Computed values

We ran HSE06 hybrid DFT on bismuth scandium aluminum oxide (BiScAl2O6) [I-42m, #121] and found that its calculated lowest direct bandgap is 3.824 eV.
When intermetallic Mg3Al4 [C2/m, #12] (ε_biax = +2% in the (001) plane) is calculated with DFT (PBE), the electronic DOS g(EF) is 0.379 states/eV per atom.
We ran SevenNet-l3i5 (machine-learned potential) on intermetallic Ni2AuCuSn4 [P2/m, #10] and found that its lowest zone-centre optic mode frequency (negative when imaginary) is 38.50 1/cm.
When intermetallic MnFe [P4/mmm, #123] (-4.5% biaxial (100) strain at constant perpendicular cell length) is calculated with DFT (PBE) (remark: doubtful), the density of electronic states g(E) within roughly 0.2 eV on either side of the Fermi level is 1.399 states/eV per atom, the average vF is 3.389 10⁵ m/s, the strain energy is 106.1 meV/atom and the mean biaxial stress (tension positive) is -40.31 GPa.
We ran SevenNet-l3i5+D3(BJ) (machine-learned potential) on ScGaAl2N4 [P-42m] (+2.25% shear strain between [001] and [100]) and found that its strain energy is 1.878 meV/atom and its shearing stress is 2.304 GPa.
Measurements on CaCu2Si2 (I4/mmm) at ambient pressure find a volume of 16.32 Å³/atom (diffraction). We ran PET-OMat-S (machine-learned potential) on calcium copper silicide (CaCu2Si2) [I4/mmm, #139] (pressure: 6 GPa) and found that its volume is 15.4 A^3/atom.
We ran PET-OMAD-S (machine-learned potential) on TiWO5 [Pmn21] (-0.5% biaxial strain in the (001) plane) and found that its volume is 13.0 A^3/atom.
When intermetallic ScPtCu4 [F-43m, #216] is calculated with DFT-LDA, the enthalpy of formation is -0.42 eV per atom.
We ran mBJ on sodium bismuth zirconium oxide (NaBiZr2O6) [P4mm, #99] (remark: doubtful) and found that its directionally averaged hole effective mass (harmonic mean) is 2.198 m_e.
We ran DFT-LDA on Pb2SnTiO6 [Pmm2] (+1.6% biaxial strain in the (001) plane) and found that its calculated band gap is 1.55 eV.
When a two-dimensional (2D) nanosheet of tungsten selenide (WSe2) is calculated with revPBE, the lowest zone-centre optic mode frequency (negative when imaginary) is 166.7 1/cm.
When STe3Zn4 [Cm, #8] is calculated with PET-OMat-S+D3(BJ) (machine-learned potential), the Hill shear modulus is 23.07 GPa, the Hill Young's modulus EH is 60.41 GPa, the Poisson's ratio from the Hill-averaged bulk and shear moduli is 0.309, the polycrystalline longitudinal elastic wave velocity vl is 3.928 km s⁻¹, the polycrystalline transverse sound velocity is 2.063 km s⁻¹ and the Debye temperature (elastic) is 232.2 K.
We ran DFT (PBEsol) on AsGa2InSb2 [Imm2, #44] (remark: doubtful) and found that its Hill shear modulus is 28.40 GPa, its Hill Young's modulus EH is 72.31 GPa, its Poisson's ratio from the Hill-averaged bulk and shear moduli is 0.273, its calculated Vickers hardness (empirical relation) is 4.289 GPa, its polycrystalline longitudinal elastic wave velocity vl is 4.036 km s⁻¹ and its polycrystalline transverse sound velocity is 2.256 km s⁻¹.
When indium gallium oxide (InGaO3) [R-3, #148] (+2.4% biaxial (0001) strain at constant perpendicular cell length) is calculated with DFT (PBEsol), the average electron effective mass is 0.15 m_e.
We ran GFN1-xTB (tight binding) on zirconium titanium oxide (ZrTi3O8) [P-4m2, #115] and found that its volume is 11.0 A^3/atom.
We ran WC on magnesium mercury selenide (MgHgSe2) [P3m1, #156] (remark: without LO-TO splitting) and found that its highest-frequency Γ mode without LO–TO splitting is 275 1/cm.